Computed values

Cr2WHfN4 (space group P3m1) by DFT-r2SCAN (remark: doubtful) => mean atomic volume 9.5 A^3/atom
InGaSSe (space group P-6m2), -2% uniaxial strain along [1-100] by PBE+D3 => mean atomic volume 25.6 A^3/atom
ZrNb3Si4 (space group Pmmm, orthorhombic) by DFT-PBEsol => mean atomic volume 15.9 A^3/atom
Mg2Hg3Zn3S8 (space group P3m1, trigonal), biaxially strained by +1% in the (0001) plane by DFT-PBE => mean atomic volume 23.7 A^3/atom
Ta3VO10 (space group Pm, monoclinic), biaxially strained by -0.8% in the (001) plane by DFT-r2SCAN => mean atomic volume 13.3 A^3/atom
TiSi (space group Cmmm, orthorhombic) by PET-OMAD-S (machine-learned potential) => mean atomic volume 14.1 A^3/atom
BaSrTi2O6 (space group I4mm), +2% uniaxial strain along [100] by PET-OMAD-S+D3(BJ) (machine-learned potential) (remark: doubtful) => mean atomic volume 12.1 A^3/atom
Cr3Si-type Ta3Si by PW91 => mean atomic volume 16.8 A^3/atom
ordered Ge1.5Si1.5N4 (space group C2, monoclinic), biaxially strained by -1% in the (010) plane by PET-OMat-S (machine-learned potential) => mean atomic volume 10.6 A^3/atom
anatase-type SnO2 by DFT-PBE => mean atomic volume 14.6 A^3/atom; vs lab value: SnO2 (P42/mnm): volume 11.92 Å³/atom (diffraction)
Rb2SrPbBr6 (space group P21/c, monoclinic) by DFT-PBE => mean atomic volume 40.0 A^3/atom
MoSnTe4 (space group P3m1) by rev-vdW-DF2 => mean atomic volume 28.3 A^3/atom
ZrMo3Se5Te3 (space group P3m1, trigonal) by rev-vdW-DF2 => mean atomic volume 23.0 A^3/atom
InGa3Al2P2As4 (space group P1, triclinic) by PET-OMAD-S (machine-learned potential) => mean atomic volume 22.7 A^3/atom
PbSi7C4Ge4 (space group P3m1) by DFT-PBEsol => mean atomic volume 15.5 A^3/atom
NiHfNb2O8 (space group P2, monoclinic) by PBE+U => mean atomic volume 11.9 A^3/atom
In2O3 (space group Pnma, orthorhombic) by revPBE => mean atomic volume 13.2 A^3/atom; vs lab value: In2O3 (R-3c): volume 12.61 Å³/atom (diffraction)
ordered Ga0.5Al0.5P (space group P-4m2, tetragonal) by GFN1-xTB (tight binding) => mean atomic volume 21.9 A^3/atom
ordered ZnS0.75Se0.25 (space group P3m1, trigonal) by Stillinger-Weber (force field) => mean atomic volume 20.6 A^3/atom
Cu6STeCl2 (space group C2, monoclinic) by PET-OMat-S (machine-learned potential) => mean atomic volume 18.4 A^3/atom
LaBiAl2O6 (space group I-42m), -0.75% uniaxial strain along [100] by PET-OMat-S (machine-learned potential) => mean atomic volume 11.0 A^3/atom
Ca2CoAg (space group P4/mmm, tetragonal), biaxially strained by +2% in the (001) plane by DFT-PBEsol => mean atomic volume 21.7 A^3/atom
Pb4SnSeTe4 (space group Imm2) by DFT-PBE => mean atomic volume 33.9 A^3/atom
ZrSnSe4 (space group P-3m1, trigonal) by DFT (LDA) => mean atomic volume 23.9 A^3/atom